Simulation summary

BO4V (I41/amd, no. 141), no spin by r2SCAN -> theoretical density 4.40 g/cm^3, cohesive energy of the solid 6.05 eV atom⁻¹
orthorhombic germanium(II) sulfide by PBE -> net spin moment 0.00 Bohr magnetons per atom
Fe5MgO8 (F-43m, no. 216) by r2SCAN+U -> max. atomic moment 4.02 Bohr magnetons, saturation magnetization 1.22 T, magnetic energy difference ΔE = E_other − E_FM (lowest-energy other order) -62 meV per magnetic atom
tetragonal RbCrF3 perovskite (I4/mcm) by r2SCAN+U -> theoretical density 4.21 g/cm^3
AsBeNa (Pnma, no. 62) by HSEsol -> net spin moment 0.00 Bohr magnetons per atom
BLaN2 (R-3c, no. 167) by DD-RSH-CAM with spin-orbit coupling -> calculated lowest direct band-to-band transition energy minus band gap in DD-RSH-CAM 0.00 eV
Ho3Ru7B2 (R-3m) by PBE (remark: 4f moments left out) -> net spin moment 0.00 Bohr magnetons per atom
NaNiO2 (Cmcm) by r2SCAN+U -> max. atomic moment 0.99 Bohr magnetons, saturation magnetization 0.00 T, magnetic energy difference ΔE = E_other − E_FM (lowest-energy other order) -5 meV per magnetic atom [experiment: NaNiO2 (monoclinic Jahn-Teller distorted layered structure, C2/m): ordered moment 1 μB (powder, for Ni, neutron diffraction)]